Simulation summary

- TiIn3O6 in R3: PBEsol total magnetic moment per atom 0.0 Bohr magnetons per atom
- Hg3AsSe4I in P63mc, sheet, 1 layer: HSE06@PBE (remark: doubtful) ionization energy 6.3 eV
- Zn2SO in P-4m2: PBE G_VRH 35.49 GPa, VRH-averaged elastic modulus E 94.34 GPa, ΔE_mix vs. F4̄3m ZnO and F4̄3m ZnS 94.59 meV atom⁻¹, Poisson's ratio (Hill) 0.329, longitudinal wave velocity of the polycrystalline aggregate 5.469 km/s, isotropic aggregate V_S 2.760 km/s
- sodium platinum carbide Na₂PtC₂ in P3̄m1: PBE volume 19 Å3/atom
- A7 Sb: PBEsol volume 30 Å3/atom [measured: volume = 30.20 Å³/atom (diffraction)]
- cobalt silicide CoSi₂ in R3̄m, Fe replacing Co (Fe_Co), -2.25% (111) epitaxial strain, dopant fraction 1/8: SevenNet-l3i5 (machine-learned potential) substitution energy 0.0 eV
- Fe-Pt-Ni compound Fe₂PtNi₉ in P3̄m1, (0001) surface, 12.4-Å-thick slab: r²SCAN total magnetic moment per atom 1.1 Bohr magnetons per atom
- alpha-Pt₂Si(101) slab, 6.6-Å-thick slab: PBEsol N(E) within ~0.2 eV of E_F 0.221 states/eV per atom
- titanium hafnium oxide TiHf₂O₆ in C222: HSE03 computed largest E_g near the Fermi energy 5.782 eV, computed occupied-unoccupied gap 5.782 eV
- HfTaSe2Te2 in Pm, sheet, 2 layers: PBE+D3(BJ) energy of cleavage 0.6 J m-2
- rutile GeO2 in P42/mnm, (110) surface, 15.7 Å film: PBEsol ionization energy 7.8 eV
- gallium aluminum sulfide GaAlS₃ in R3̄: PBEsol static dielectric constant ε_0 20
- iridium platinum nickel silicide Ir₂PtNiSi₄ in Pm, Ru replacing Ir (Ru_Ir) (next to 2 Ir, 2 Ni and 6 Si), site fraction 1/8: PBEsol lattice parameter along the a axis 5.326 Å, cell length b 3.456 Å, unit-cell edge length c 6.022 Å, ⟨d⟩ from the doped site to its 10 NNs 2.579 Å, relative variation of the volume per atom -0.259 %
- CdZnO2 in P3m1, neutral O vacancy (next to 1 Cd and 3 Zn), 36-atom cell: HSE06@PBE computed largest E_g near the Fermi energy 1.171 eV, computed occupied-unoccupied gap 1.171 eV
- Cs2CuNbSe4 in Fddd, (100) surface, 5.7 Å film: SevenNet-l3i5+D3(BJ) (machine-learned potential) γ_surf 0.8 J m-2
- rutile HfO2 in P42/mnm: r²SCAN (remark: doubtful: it includes the strain energy of another functional's geometry) E_f -3.9 eV/atom [measured: HfO2 (phase not stated): formation enthalpy = -1113.7 kJ/mol, or -3.8476 eV/atom]